{"compound": "WMoO₄", "space_group": "P2₁/c", "method": "PET-MAD-S 1.6 (machine-learned potential)", "lowest zone-centre optic mode frequency (negative when imaginary) [cm⁻¹]": -391.2}
{"compound": "cubic tungstic oxide", "method": "rev-vdW-DF2", "lowest zone-centre optic mode frequency (negative when imaginary) [cm⁻¹]": -264.6}
{"compound": "hexagonal YAlO3", "space_group": "P63/mmc", "method": "PBEsol", "lowest zone-centre optic mode frequency (negative when imaginary) [cm⁻¹]": 111.9, "mean clamped-ion dielectric constant": 3.847, "orientationally averaged refractive index in the long-wavelength limit": 1.961, "refractive index difference n_e − n_o": -0.046, "experiment": "YAlO3 (Pnma): size of the birefringence = 0.017 (single crystal, at 589 nm); YAlO3 (orthorhombic distorted perovskite (Pbnm), Pnma): electronic permittivity = 3.625 (single crystal, along b, 300 K, spectroscopic ellipsometry); YAlO3 (perovskite): refractive index = 1.94 (emission peak 347 nm)"}
{"compound": "Si2CGe", "space_group": "P3m1", "system": "-1.2% uniaxial strain along [0001]", "method": "LDA", "lowest zone-centre optic mode frequency (negative when imaginary) [cm⁻¹]": 111.5}
{"compound": "Fe₃Co₃Pd₂Ni₄", "space_group": "Cm", "method": "SevenNet-l3i5 (machine-learned potential)", "lowest zone-centre optic mode frequency (negative when imaginary) [cm⁻¹]": 68.45}
{"compound": "Al₂SeS", "system": "sheet", "method": "CHGNet 0.3.0 (machine-learned potential)", "lowest zone-centre optic mode frequency (negative when imaginary) [cm⁻¹]": -35.03}
{"compound": "ZnSnPAs", "space_group": "Pmm2", "system": "+1% [010] uniaxial strain", "method": "r²SCAN", "lowest zone-centre optic mode frequency (negative when imaginary) [cm⁻¹]": 72.29}
{"compound": "rutile-type ruthenium oxide", "system": "under 9 GPa", "method": "GFN1-xTB (tight binding)", "lowest zone-centre optic mode frequency (negative when imaginary) [cm⁻¹]": 148.2}
{"compound": "In2GaAlS6", "space_group": "P-6m2", "method": "SevenNet-l3i5 (machine-learned potential)", "lowest zone-centre optic mode frequency (negative when imaginary) [cm⁻¹]": -96.36}
{"compound": "Al₄TeSe₂S", "space_group": "P3m1", "method": "r2SCAN+rVV10", "lowest zone-centre optic mode frequency (negative when imaginary) [cm⁻¹]": 20.93}
{"compound": "L12 scandium trialuminide", "system": "(001) plane strained biaxially by +0.75%", "method": "PET-OMat-S (machine-learned potential)", "lowest zone-centre optic mode frequency (negative when imaginary) [cm⁻¹]": 219.4}
{"compound": "4H-carborundum", "space_group": "P6₃mc", "method": "Tersoff (force field)", "lowest zone-centre optic mode frequency (negative when imaginary) [cm⁻¹]": 215.6}